formula; space group; functional; remark; result; observed
VSe (21-30) surface; P6_3/mmc; r2SCAN; may be polar; specific surface energy 1.4 J m-2; -
Cs2SnBr2F2; Pnma; r2SCAN+rVV10; -; average volume per atom 31 Å³/atom; -
TiTa3; R3m; PBEsol; -; "logarithmic average frequency of the Eliashberg function α²F(ω) with spin-orbit effects 12.5 meV; clean-limit London penetration depth with spin-orbit coupling 70 nm; clean-limit coherence length with SOC 18 nm; relative spread of the superconducting gap Δ_k across the Fermi surface with spin–orbit coupling (SOC) 19 %; product λ⟨ω²⟩ of EPC constant and mean square phonon frequency (SOC included) 236 meV²"; -
γ-Fe2SiO4; -; r2SCAN+U, with HSE06's ε∞; -; ε_s 10; Fe2SiO4 (Pnma): static permittivity 8.92 (along a, two-terminal capacitance at 1 MHz)